Calculated properties

formula	space group	system	method	remark	elastic Debye temperature [K]	lab value
wurtzite gallium monoarsenide	-	-	DFT-PBE	-	322.5	GaAs (zincblende, F-43m): Debye temperature 344 K (300 K)
ZrCo2Sn	Fm-3m, no. 225	keeping the TiCo2Sn lattice	DFT-PBEsol	-	453.0	-
In6P5As	C222	-	GFN1-xTB (tight binding)	-	249.1	-
GaAlN2	P3m1, no. 156	-	DFT (LDA)	-	741.9	-
cubic PbTiO3	Pm-3m	started as Pmmm	DFT-PBEsol	-	497.5	PbTiO3 (P4mm): Debye temperature 337 K (polycrystal, calorimetric, specific heat)
Sc2InGaSe6	R3	-	vdW-DF-cx	-	239.5	-
hcp elemental iron	-	-	DFT-PBE	doubtful	681.0	Fe (Im-3m): Debye temperature 470 K (compiled low-temperature limit)
chalcopyrite zinc silicon diphosphide	I-42d, no. 122	-	DFT-PBE	-	494.3	Debye temperature 445 K (chalcopyrite, calorimetric, 0 K value, low-temperature specific heat)
LiCr3O8	Pnnm, no. 58	-	DFT-PBEsol	not the ground state	510.8	-
Li4PbSe2I2	P4/mmm, no. 123	-	DFT-PBEsol	-	176.2	-
Ge3Si2C	Cm, no. 8	-	PET-OMAD-S (machine-learned potential)	-	405.0	-
MoZrN2	P4/mmm, no. 123	keeping the HfZrN2 lattice	DFT-PBEsol	-	515.7	-
strontium dihydride	Pnma, no. 62	keeping the BaH2 lattice	DFT-r2SCAN	-	272.4	-
Pb3SnTe4	Cmmm	-	DFT (LDA)	-	206.4	-
Al4PAs2Sb	Pmm2, no. 25	-	PET-OMat-S (machine-learned potential)	-	375.7	-
Sn3Si5	Cmm2, no. 35	-	DFT-PBEsol	-	348.2	-
face-centered cubic nickel	-	-	DFT-r2SCAN	-	518.1	Debye temperature 450 K (low-temperature value)
AgMnF3	Pm-3m, no. 221	-	MACE-MPA-0 (machine-learned potential)	not the ground state	276.0	-
In3NPAs	Imm2, no. 44	-	PBEsol+D3(BJ)	-	269.8	-
BaSrHf2O6	P4/mmm, no. 123	-	DFT-r2SCAN	-	507.6	-
cubic SrHfO3	Pm-3m	at 4.5 GPa	DFT-r2SCAN	-	531.6	SrHfO3 (orthorhombic perovskite, Pnma) at ambient pressure: Debye temperature 490 K (ceramic, from elastic constants, 91% dense, ultrasonic pulse-echo)
In2Al3SbAs4	Cm, no. 8	-	MACE-MPA-0 (machine-learned potential)	-	261.7	-
CaCuO2	P4/mmm, no. 123	-	DFT-PBE	-	527.9	-
cubic germanium(II) selenide	-	-	DFT-PBEsol	-	345.9	-